Simulation summary

## GeSiC (space group P3m1, trigonal), at 9 GPa
r2SCAN+SOC results
average DOS within approximately ±0.2 eV of the Fermi level: 0.174 states/eV per atom

## RbNa₂P (space group Fm3̄m, cubic)
MACE-MPA-0 (machine-learned potential) results
Hill shear modulus: 10.56 GPa
E_VRH: 27.98 GPa
c11: 44.47 GPa
c12: 17.77 GPa
c44: 9.02 GPa
ν_VRH: 0.325

## Lu₂CrO₆ (space group I4̄2m, tetragonal), +3% shear strain between [110] and [001]
DFT-r2SCAN results
mean NN distance: 1.895 Å
min. Lu–1NN distance: 2.216 Å
longest Lu–neighbour distance in the first coordination sphere: 2.261 Å

## Ba₂SrO₃ (space group Cmcm, orthorhombic), at 6 GPa
DFT-r2SCAN results
lattice parameter along the a axis: 10.97 Å
unit-cell parameter b: 6.237 Å
unit-cell parameter c: 6.341 Å
theoretical density: 6.284 g/cm3
mean NN distance: 2.574 Å
min. O–1NN distance: 2.528 Å

## NbRu₂Pt (space group C2/m, monoclinic)
DFT-r2SCAN results
average DOS within approximately ±0.4 eV of the Fermi level: 0.681 states/eV per atom

## B3N2As (space group I-4m2), -1.2% uniaxial strain along [001]
DFT-r2SCAN results
calculated band gap E_g: 1.3 eV

## Ti₂MoAl₅ (space group Pmmm, orthorhombic)
MACE-MPA-0 (machine-learned potential) results
formation enthalpy: -0.4 eV/atom

## Co₂CuIn (space group P4/mmm, tetragonal)
DFT-HSE06 results
average volume per atom: 14 Å³ per atom

## Ta₂NbC₃ (space group P4/nmm, tetragonal)
BEEF-vdW results
average volume per atom: 11 Å³ per atom

## SbSeH (space group P1̄, triclinic)
rVV10 results
average DOS within approximately ±0.2 eV of the Fermi level: 0.296 states/eV per atom

## BaCaCu₂P₂ (space group P3̄m1, trigonal)
PET-MAD-S 1.6 (machine-learned potential) results
remark: without LO-TO splitting
highest-frequency Γ mode without LO–TO splitting: 252 1/cm

## TiSi2C3 (space group P3m1)
DFT-PBEsol results
remark: doubtful
harmonic mean of the directional hole effective masses: 0.810 mₑ

## gamma′-tetracobalt nitride, +2.4% biaxial strain in the (001) plane
r2SCAN+SOC results
magnetic moment: 1.4 Bohr magnetons per atom

## scheelite-type CaMoO4 (space group I41/a), +2% uniaxial strain along [001]
HSE06+BSE results
ground-state direct-exciton binding energy: 1.412 eV
E_X (lowest bright state): 3.835 eV
refractive index at λ = 589 nm from the Bethe–Salpeter equation: 2.097
lab value: unstrained CaMoO4 (powellite, I41/a): refractive index = 2

## B₂AsBi (space group P4̄m2, tetragonal), on the lattice of B2AsSb
CAM-B3LYP results
calculated minimum direct band gap: 4.034 eV

## YGa (space group Cmcm, orthorhombic), on the lattice of YSi
DFT-HSE06 results
average DOS within approximately ±0.2 eV of the Fermi level: 0.575 states/eV per atom
average Fermi velocity: 3.822 10⁵ m/s

## IrRhZnGa (space group F4̄3m, cubic)
r2SCAN+SOC results
average volume per atom: 13 Å³ per atom

## La2PtTe (space group R-3m)
DFT-r2SCAN results
average volume per atom: 31 Å³ per atom

## TiAl3-type VPt₃, +1.5% uniaxial strain along [110]
DFT-r2SCAN results
lattice parameter along the a axis: 3.889 Å
unit-cell parameter c: 7.846 Å
theoretical density: 17.81 g/cm3
mean NN distance: 2.729 Å
min. V–1NN distance: 2.729 Å
longest V–neighbour distance in the first coordination sphere: 2.771 Å
lab value: unstrained VPt3 (I4/mmm): a = 3.861, c = 7.824 Å (diffraction)

## PbSi₇C₂Ge₆ (space group Imm2, orthorhombic), -0.8% uniaxial strain along [001]
DFT-r2SCAN results
remark: without LO-TO splitting
highest-frequency Γ mode without LO–TO splitting: 635 1/cm

## MgScTiCSn (space group Pmmm, orthorhombic), +2.25% uniaxial strain along [010]
MACE-MPA-0 (machine-learned potential) results
remark: without LO-TO splitting
highest-frequency Γ mode without LO–TO splitting: 423 1/cm

## Y₃AlGeO₈ (space group Cm, monoclinic)
DFT-HSE06 results
calculated band gap E_g: 4.4 eV

## Na₃LiSr₂O₄ (space group Cm, monoclinic), +1% biaxial strain in the (100) plane
DFT-r2SCAN results
average volume per atom: 15 Å³ per atom

## NaCuC₂ (space group P4/mmm, tetragonal)
DFT-PBEsol results
formation enthalpy: 0.4 eV/atom